First-principles data

We ran rSCAN on VInSrO4 (I4mm, tetragonal) and found that its DOS within ~0.2 eV of EF is 0.241 states/eV per atom.
When NiAgCu (P3m1) is calculated with PW91, the DOS within ~0.2 eV of EF is 0.613 states/eV per atom.
When GaZn3Ni3Sb (Amm2, orthorhombic) (P = 8 GPa) is calculated with LDA, the DOS within ~0.2 eV of EF is 0.373 states/eV per atom.
We ran r2SCAN on GaIn2NAs2 (Imm2, orthorhombic) and found that its DOS within ~0.2 eV of EF is 0.081 states/eV per atom.
When W3GeSi5 (Fmm2) (at 8 GPa) is calculated with SCAN (remark: doubtful: the average over energy may be far from the value at the Fermi level itself, and can even change the other way), the DOS within ~0.2 eV of EF is 0.065 states/eV per atom.
When WTiN2 (R-3m, rhombohedral) (P = 3 GPa) is calculated with r²SCAN+rVV10, the DOS within ~0.2 eV of EF is 0.494 states/eV per atom and the average band velocity magnitude at EF is 6.223 10⁵ m/s.
When ZrHfN2 (P-6m2, hexagonal) (under biaxial strain of +3% in the (11-20) plane) is calculated with revTPSS, the DOS within ~0.2 eV of EF is 0.301 states/eV per atom.
When CuAgO2 (C2/m, monoclinic) (under biaxial strain of -3% in the (001) plane) is calculated with PBE (remark: doubtful), the DOS within ~0.2 eV of EF is 0.284 states/eV per atom and the half-trace of the in-plane stress tensor (compression negative) is -3.760 GPa.
When Co6WTa (P-6m2, hexagonal) (+1.5% (0001) biaxial strain, out-of-plane dimension fixed) is calculated with LDA, the DOS within ~0.2 eV of EF is 0.970 states/eV per atom, the E_strained − E_unstrained is 10.98 meV/atom and the half-trace of the in-plane stress tensor (compression negative) is 10.26 GPa.
We ran revPBE+D3 on SbAlP2 (R3m, rhombohedral) (remark: doubtful) and found that its DOS within ~0.2 eV of EF is 0.086 states/eV per atom.
When NbRuBa2O6 (Fm-3m, cubic) is calculated with PBE, the DOS within ~0.2 eV of EF is 0.344 states/eV per atom, the spin polarization ratio near the Fermi energy is -84.86 % and the maximum spin magnetic moment on a single atom is 0.761 μB.
We ran PBEsol on MoW2TaP4 (Cm, monoclinic) and found that its DOS within ~0.2 eV of EF is 0.432 states/eV per atom.
We ran AM05 on SnSi3 (P-4m2, tetragonal) (constrained to the GeSi3 lattice) (remark: doubtful) and found that its DOS within ~0.2 eV of EF is 0.025 states/eV per atom.
We ran PBE on AlCuNiIr (P4mm, tetragonal) and found that its DOS within ~0.2 eV of EF is 0.662 states/eV per atom and its average band velocity magnitude at EF is 3.186 10⁵ m/s.
We ran LDA+SOC on VTiGe2 (Pmm2, orthorhombic) and found that its DOS within ~0.2 eV of EF is 0.685 states/eV per atom and its average band velocity magnitude at EF is 3.809 10⁵ m/s.
When manganese telluride (P63/mmc, hexagonal) (under biaxial strain of +2.4% in the (0001) plane) is calculated with TPSS (remark: doubtful), the DOS within ~0.2 eV of EF is 0.241 states/eV per atom.
We ran PBEsol on TaTiO4 (I-4m2, tetragonal) and found that its DOS within ~0.2 eV of EF is 0.690 states/eV per atom, its spin polarization ratio near the Fermi energy is 87.96 % and its maximum spin magnetic moment on a single atom is 0.506 μB.
When iron monoboride (Pnma, orthorhombic) (uniaxially strained by -1.2% along [010]) is calculated with WC, the DOS within ~0.2 eV of EF is 0.762 states/eV per atom, the spin polarization ratio near the Fermi energy is -76.40 % and the maximum spin magnetic moment on a single atom is 1.185 μB. When unstrained FeB (Pnma) is measured, the ordered moment is 1.1 μB (for Fe, 4 K, magnetisation).
When TaWSSe3 (P3m1) (+1.5% biaxial strain in the (0001) plane) is calculated with optB88-vdW, the DOS within ~0.2 eV of EF is 0.439 states/eV per atom, the E_strained − E_unstrained is 6.552 meV/atom and the half-trace of the in-plane stress tensor (compression negative) is 3.192 GPa.
When Ti4CN3 (R-3m, rhombohedral) (under biaxial strain of +0.75% in the (0001) plane) is calculated with LDA, the DOS within ~0.2 eV of EF is 0.366 states/eV per atom.
We ran LDA on cubic Laves phase Zn2Mg and found that its DOS within ~0.2 eV of EF is 0.240 states/eV per atom.
We ran LDA on Mo2W (P-3m1, trigonal) and found that its DOS within ~0.2 eV of EF is 0.571 states/eV per atom and its average band velocity magnitude at EF is 7.621 10⁵ m/s.
We ran r²SCAN+rVV10 on FeCd2ClBr5 (P3m1, trigonal) and found that its DOS within ~0.2 eV of EF is 0.363 states/eV per atom, its spin polarization ratio near the Fermi energy is -100 % and its maximum spin magnetic moment on a single atom is 3.618 μB.
We ran LAK on HfTiGe2Si2 (F222) and found that its DOS within ~0.2 eV of EF is 0.323 states/eV per atom.
When Pd5NiGe3 (Amm2) (-1.6% biaxial strain in the (001) plane) is calculated with r2SCAN, the DOS within ~0.2 eV of EF is 0.225 states/eV per atom, the E_strained − E_unstrained is 4.277 meV/atom and the half-trace of the in-plane stress tensor (compression negative) is -2.908 GPa.
When NiPt2ZrSi4 (Pm, monoclinic) (uniaxially strained by -2.4% along [001]) is calculated with r2SCAN, the DOS within ~0.2 eV of EF is 0.484 states/eV per atom.
We ran AM05 on Al6Ti2Ta (C222, orthorhombic) and found that its DOS within ~0.2 eV of EF is 1.082 states/eV per atom.
When SrFe2TiO6 (R32) is calculated with AM05 (remark: not the ground state), the DOS within ~0.2 eV of EF is 0.451 states/eV per atom, the spin polarization ratio near the Fermi energy is -66.11 % and the maximum spin magnetic moment on a single atom is 2.587 μB.
We ran LDA (VWN) on ferrous chloride (R-3m, rhombohedral) (under biaxial strain of +0.75% in the (0001) plane) and found that its DOS within ~0.2 eV of EF is 0.871 states/eV per atom, its average band velocity magnitude at EF is 1.308 10⁵ m/s, its spin polarization ratio near the Fermi energy is -100 % and its maximum spin magnetic moment on a single atom is 3.496 μB. When unstrained FeCl2 (R-3m) is measured, the ordered moment is 4.5 μB (for Fe, neutron diffraction).
When MoReSe4 (P-6m2) is calculated with PBE (remark: doubtful: the smearing may have much effect on the result), the DOS within ~0.2 eV of EF is 0.696 states/eV per atom and the maximum spin magnetic moment on a single atom is 0.045 μB.
When niobium arsenide (P63/mmc, hexagonal) is calculated with r2SCAN, the DOS within ~0.2 eV of EF is 0.530 states/eV per atom and the average band velocity magnitude at EF is 2.643 10⁵ m/s.
We ran PBE on TiBiO3 (Pm-3m, cubic) (P = 4 GPa) and found that its DOS within ~0.2 eV of EF is 0.469 states/eV per atom.